DFT results

MoZr₃ [#65], cell parameters taken from Ta₃Mo by MS-PBEl → density of electronic states g(E) within roughly 0.2 eV on either side of the Fermi level 1.009 states/eV per atom
VTe₂ (vanadium ditelluride) [#164] by r2SCAN+rVV10 → V/N 26.0 Å³/atom; vs observed: VTe2 (C2/m): volume = 24.47 Å³/atom (diffraction)